Q: What does r2SCAN give for Li2MgGa(312) (space group P4/nmm)?
A: The WF is 3.21 eV.

Task: estimate the r2SCAN+rVV10 result for the (3-1-21) surface plane of (Se6)(Te3Se3) (space group R3).
Answer: surface energy per unit area 0.26 J m-2

Q: What does r2SCAN give for NbGaSi (space group Fdd2)?
A: The bulk modulus B_0 is 159 GPa.

Q: What does a fit to the RPA's screening (on r2SCAN's bands) give for zinc oxide (space group P63mc)?
A: The range-separation parameter is 1.39 Å⁻¹.

Q: What does r2SCAN+rVV10 give for the (112) surface of cristobalite-type BPO4 (space group I-4)?
A: The surface energy per unit area is 1.08 J m-2.

Q: What does r2SCAN give for Mn2FeN3(116) (space group I4/mmm)?
A: The surface energy per unit area is 1.39 J m-2.

Q: What does r2SCAN give for Gd2Fe3Ni7(130) (space group Cmmm)?
A: The surface energy per unit area is 1.99 J m-2.

Q: What does r2SCAN give for LuCu6Ta7O22 (space group C2) (temperature: 300)?
A: The κ_L along the highest-κ direction at room temperature (r2SCAN, BTE) is 2.21 W/m·K, the isotopically pure average lattice thermal conductivity at room temperature (r2SCAN, BTE) is 2.02 W/m·K, the Γ_4ph/Γ_total of heat-carrying phonons at room temperature (r2SCAN, BTE) is 15.4 %, the mean free path above which phonons carry half of the heat at room temperature (Boltzmann transport, r²SCAN) is 3.8 nm, the a-axis lattice thermal conductivity at room temperature (r2SCAN, phonon BTE) is 2.17 W/m·K and the lattice thermal cond. κ_latt ∥ b (T = 300 K, r2SCAN, Boltzmann eq.) is 1.92 W/m·K.

Task: estimate the PBEsol result for the (201) surface of La2Si2ON4 (space group P21).
Answer: surface energy per unit area 1.16 J m-2

Task: estimate the r2SCANh result for cubic magnesium stannide.
Answer: heat of formation -0.28 eV/atom
Experimentally, it has a formation enthalpy of -76.57 kJ/mol.

Q: What does r2SCAN give for Nb2VMo2ReAl2 (space group C2)?
A: The bulk modulus B_0 is 213 GPa.

Task: estimate the r2SCAN, static, by perturbation theory result for SrHfV2MoO11 (space group Cc).
Answer: powder average of the second-order non-linear coefficient d at zero frequency 7.28 pm/V and static SHG d_max (parallel polarizations) 12.00 pm/V

Q: What does r2SCAN give for PdPtBe4 (space group F222)?
A: The heat of formation is -0.54 eV/atom.

Task: estimate the HSE06 result for lithium metasilicate (space group C2/m).
Answer: theoretical bandgap 8.91 eV

Task: estimate the HSE06 result for MnTi2O5 (space group C2/c).
Answer: theoretical bandgap 2.24 eV

Task: estimate the r2SCANh result for CdGaAlSiAs4 (space group I-4).
Answer: static dielectric constant 12.0

Q: What does Boltzmann equation in r2SCAN+rVV10 give for LaY3Rh3PtSbTe3 (space group P63mc)?
A: The coherence fraction κ_C/(κ_P + κ_C) at room temperature from r2SCAN BTE calculations is 6.46 % and the r2SCAN Boltzmann-equation mean phonon linewidth relative to frequency at room temperature is 1.22 %.

Q: What does r2SCAN give for ordered Mg0.875Zn0.125O (space group P4/mmm) (temperature: 300)?
A: The κ_L along the highest-κ direction at room temperature (r2SCAN, BTE) is 27.04 W/m·K, the isotopically pure average lattice thermal conductivity at room temperature (r2SCAN, BTE) is 25.70 W/m·K, the Γ_4ph/Γ_total of heat-carrying phonons at room temperature (r2SCAN, BTE) is 6.4 %, the mean free path above which phonons carry half of the heat at room temperature (Boltzmann transport, r²SCAN) is 64.6 nm, the a-axis lattice thermal conductivity at room temperature (r2SCAN, phonon BTE) is 27.04 W/m·K and the lattice thermal cond. κ_latt ∥ b (T = 300 K, r2SCAN, Boltzmann eq.) is 27.04 W/m·K.

Task: estimate the Boltzmann equation in PET-MAD, on a structure that the potential relaxed and DFT didn't result for orthorhombic Sr2ScGaO5 (temperature: 300).
Answer: mean LTC at room temperature (phonon Boltzmann equation, machine-learned force field) 2.82 W/m·K, lattice thermal conductivity (LTC) along the highest-LTC direction, MLFF-based BTE, 300 K 2.96 W/m·K, lowest directional lattice thermal conductivity at room temperature from the Boltzmann transport equation with a machine-learning interatomic potential 2.59 W/m·K, κ_L,max/κ_L,min at room temperature (MLIP, BTE) 1.14, mean phonon thermal conductivity κ_ph at room temperature for isotopically pure material (Boltzmann transport, machine-learned force field) 2.83 W/m·K and mean relative phonon linewidth at room temperature (BTE, machine-learning potential) 3.30 %

Task: estimate the r2SCAN result for the (010) surface of Ag4AsPSe6 (space group Cm).
Answer: surface energy per unit area 0.15 J m-2

Task: estimate the AMSET without the carriers' screening of phonons (r2SCAN's bands fitted to HSE06's, with spin-orbit coupling) result for BiAlTe (space group Pnma) (temperature: 600, bands: hse06, carriers: electrons, doping: 19).
Answer: ratio of POP to total scattering rate for electrons in the pristine crystal at T = 600 K 75 %, Fröhlich scattering rate for electrons in the pristine material at 600 K 35.5 per ps and AMSET-predicted Seebeck coefficient α at 600 K for 10¹⁹ cm⁻³ electron doping -330 μV K⁻¹

Q: What does r2SCAN+rVV10 give for Ca2Y3Se4I2 (space group P-3m1)?
A: The spectral width of the transparent region above the lowest plasmon frequency is 1.85 eV, the hyperbolic window width ΔE is 0.60 eV, the CIELAB chroma C*_ab is 43, the CIELAB lightness is 37, the a* (+ red, − green) is 43 and the b* is 8.

Q: What does r2SCAN give for CaV2O6 (space group C2/m)?
A: The highest zone-centre vibrational wavenumber excluding the longitudinal-optical (LO) shift is 937 1/cm, the Raman efficiency of the most intense line between 120 and 400 cm⁻¹ is 1231.7 10⁻⁹ per cm and steradian, the area of the dominant Raman band in the 120–400 cm⁻¹ window normalised to the whole-spectrum area is 22 % and the differential Raman cross-section per unit volume summed over all non-LO lines between 120 and 400 cm⁻¹ is 3543.6 10⁻⁹ per cm and steradian.
In the lab, CaV2O6 (C2/m) shows a highest zone-centre phonon of 958 cm⁻¹ (powder, Raman spectroscopy).

Task: estimate the linear response in r2SCAN result for BaAl2Ge2 (space group I4/mmm).
Answer: electron-phonon mass enhancement parameter λ 0.32